First-principles data

| formula | space group | system | functional | remark | result | observed |
|---|---|---|---|---|---|---|
| orthorhombic ZrSn3O8 | Pmn2_1 | - | r²SCAN, quasi-harmonic to first order | - | mean linear thermal expansion coefficient at 300 K from r2SCAN 3.4 ppm/°C; average linear thermal expansion coefficient from 300 to 1000 K calculated with r2SCAN 4.6 ppm/°C; mode-averaged Grüneisen parameter at 300 K calculated with the r²SCAN functional 0.80; (∂P/∂T)_V at 300 K (r2SCAN) 2.01 MPa/K | - |
| orthorhombic InZrF5 | Cmce | - | hybrid DFT (HSE06) | - | calculated energy gap 4.14 eV | - |
| tetragonal Sc2Ir4ZnAl | P4/mmm | - | DFT (r2SCAN) | - | ΔE_f -0.89 eV atom⁻¹ | - |
| monoclinic LiN3 | C2/m | - | r²SCANh | - | calculated direct band gap 5.44 eV; ρ_calc 1.91 g/cm3; E_hull (compound itself excluded from the hull) 45 meV/atom | density = 1.83 g/cm³ (monoclinic) |
| orthorhombic YRe2SiC | Cmcm | - | DFT (r2SCAN) | - | cell volume per atom 15.5 Å3/atom | - |
| rhombohedral GaSiTe | R-3m | - | HSE06 with spin-orbit coupling where it matters, over all directions | - | m_e* 0.25 m0 | - |
| tetragonal PdO | P42/mmc | - | hybrid DFT (HSE06) | - | cell volume per atom 12.4 Å3/atom | volume = 12.23 Å³/atom (diffraction) |
| orthorhombic Sm3IrO7 | P2_12_12_1 | temperature: 300 | Boltzmann equation in r²SCAN | - | mean phonon Γ/ω (r2SCAN, 300 K) 2.8 %; fractional contribution of intermode tunnelling to κ_ph at T = 300 K from the phonon Boltzmann equation in r2SCAN 24.84 % | - |
| rhombohedral LaWN3 (11-20) | R3c | - | DFT (r2SCAN) | - | γ_surf 1.43 J m⁻² | - |
| monoclinic Sr2ZrNbO6 | C2/m | - | DFT (r2SCAN) | - | ΔE_f -3.31 eV atom⁻¹ | - |
| In2Si2O7 | C2/m | - | hybrid DFT (HSE06) | - | calculated direct band gap 4.79 eV | - |
| orthorhombic SrC2 | Cmce | - | DFT (r2SCAN) | - | frequency of the most intense Raman mode above 50 cm⁻¹ 1905 cm^-1; Raman efficiency of the most intense line above 50 cm⁻¹ 609.8 10⁻⁹ per cm and steradian; combined scattering efficiency of all Raman peaks above 50 cm⁻¹ (longitudinal optical phonons omitted) 1124.9 10⁻⁹ per cm and steradian; area fraction of the strongest peak in the Raman spectrum 54 %; highest Γ-point phonon frequency without LO–TO splitting 1907 cm^-1 | SrC2 (I4/mmm): highest zone-centre phonon = 1852 cm⁻¹ (Raman) |
| orthorhombic Sr2CaTi3Pd6Sb6 | Fdd2 | temperature: 300 | DFT (r2SCAN) | - | lattice thermal conductivity κ_L in the c direction at 300 K from the phonon BTE with the r2SCAN functional 1.63 W/(m K) | - |
| tetragonal FeCo3 | P4/mmm | - | DFT (r2SCAN) | - | calculated energy gap 0.00 eV | - |
| monoclinic TiTaVO6 | Pc | - | r²SCAN+U | the magnetic order is undecided | maximum atomic magnetic moment μ_max 1.51 μ_B; saturation magnetisation μ_0M_s 0.24 T; E(lowest non-FM order) − E(FM) 0.0 meV per magnetic atom | - |
| rhombohedral YScO4H2 | R-3m | - | an optimally tuned hybrid (PBE-based, with a spin-orbit correction) | - | calculated direct–fundamental bandgap difference (optimally tuned hybrid functional) 0.26 eV | - |
| LiCuO2 | Fd-3m | - | r²SCAN+U+rVV10 | - | cell volume per atom 8.4 Å3/atom | - |
| orthorhombic SrCaPbZr3O9 | Pnma | - | DFT (r2SCAN) | - | ΔE_f -3.29 eV atom⁻¹ | - |
| orthorhombic CuInHfS3 | Cmcm | temperature: 900, bands: hse06, carriers: electrons, doping: 19 | strained cells' levels (r²SCAN, without spin-orbit coupling) | - | conduction-band deformation potential 1.6 eV | - |
| rhombohedral MgHfN2 | R-3m | - | hybrid DFT (HSE06) | - | calculated direct band gap 3.46 eV | - |
| tetragonal WOI4 (110) | I4/m | - | DFT (r2SCAN) | - | electron work function 5.68 eV | - |
| trigonal AlSiCN | P3m1 | - | DFT (r2SCAN) | - | bulk modulus 217 GPa | - |
| tetragonal YScNi2SnTe | P-4m2 | temperature: 300 | Boltzmann equation in PET-MAD, on a structure that the potential relaxed and DFT didn't | - | isotropic average of the lattice thermal conductivity κ_l at 300 K from MLP-based BTE calculations 2.45 W/(m K); lattice thermal conductivity along the most conductive direction at 300 K from the Boltzmann transport equation with a machine-learned potential 2.63 W/(m K); smallest eigenvalue of κ_lat (ML potential, phonon BTE, T = 300 K) 2.09 W/(m K); κ_L anisotropy (max/min) at 300 K from the phonon BTE with an ML potential 1.26; orientation-averaged phonon thermal conductivity at 300 K excluding phonon-isotope scattering (BTE with MLIP force constants) 2.48 W/(m K); average phonon linewidth as a percentage of frequency at 300 K from a BTE calculation with a machine learning potential (MLP) 2.25 % | - |
| PtHfO4 | Cmmm | - | an optimally tuned hybrid (PBE-based) | - | tuned short-range exact-exchange admixture 21.3 %; quadratic spread of the Wannier function used to tune the functional 0.84 Å² | - |